First-principles data

According to DFT-r2SCAN, Sn3CuAu2 (space group No. 194) (-1.5% biaxial strain parallel to (0001)) has a density of states within about 0.4 eV of the Fermi level of 0.324 states/eV per atom, an energy relative to the unstrained cell of 5.445 meV/atom and a mean in-plane stress, positive in tension of -2.508 GPa.

At the PBE+D3(BJ) level, ScB5P6 (space group No. 38) (at the lattice parameters of AlB5P6) shows a density of states within about 0.4 eV of the Fermi level of 0.173 states/eV per atom.

According to rev-vdW-DF2, PdSbI (space group No. 29) has a density of states within about 0.4 eV of the Fermi level of 0.551 states/eV per atom.

At the DFT-PBEsol level, Co2OS (space group R-3m) (spins alternating (11-20) planes) shows a density of states within about 0.4 eV of the Fermi level of 1.248 states/eV per atom, a largest spin moment on one atom of 0.820 μB and an energy relative to the ferromagnetic start of 24.12 meV per Co atom.

At the DFT-PBEsol level, Zn3O4 (space group Fd-3m) (+2.4% biaxial strain in the (111) plane) shows a density of states within about 0.4 eV of the Fermi level of 0.828 states/eV per atom, an energy relative to the unstrained cell of 8.991 meV/atom and a mean in-plane stress, positive in tension of 5.681 GPa.

At the DFT (LDA) level, ZrPt3Se5Te3 (space group P3m1) (remark: doubtful: the average over energy may be far from the value at the Fermi level itself, and can even change the other way) shows a density of states within about 0.4 eV of the Fermi level of 0.341 states/eV per atom.

According to DFT-PBE, gallium antimonide (GaSb) (space group No. 205) has a density of states within about 0.4 eV of the Fermi level of 0.172 states/eV per atom.

At the DFT-PBE level, VMn2Al (space group P42/mmc) (remark: doubtful) shows a density of states within about 0.4 eV of the Fermi level of 0.740 states/eV per atom, a largest spin moment on one atom of 1.381 μB and an energy relative to the Fm-3m order of 36.52 meV/atom. Measurements on VMn2Al (Fm-3m) find an ordered moment of 1.5 μB (for Mn, give or take 0.3, by neutron diffraction).

According to DFT-r2SCAN, Bi2LaLiO7 (space group No. 119) (under +3.6% shear between [100] and [001]) (remark: doubtful) has a density of states within about 0.4 eV of the Fermi level of 0.078 states/eV per atom.

According to DFT-PBEsol, V3TiO8 (space group No. 10) (+0.5% biaxial strain parallel to (001)) has a density of states within about 0.4 eV of the Fermi level of 0.483 states/eV per atom, a spin polarisation near the Fermi level of 78.88 %, a largest spin moment on one atom of 1.139 μB, an energy relative to the unstrained cell of 0.418 meV/atom and a mean in-plane stress, positive in tension of 1.562 GPa.

According to DFT-PBEsol, NbW2CN2 (space group No. 8) (Cm-ordered, unlike-pair fraction 67%) has a density of states within about 0.4 eV of the Fermi level of 0.379 states/eV per atom.

According to DFT-r2SCAN, Sn2CuAu (space group No. 146) (+2% (0001) biaxial strain, out-of-plane dimension fixed) has a density of states within about 0.4 eV of the Fermi level of 0.352 states/eV per atom, an energy relative to the unstrained cell of 9.481 meV/atom and a mean in-plane stress, positive in tension of 3.680 GPa.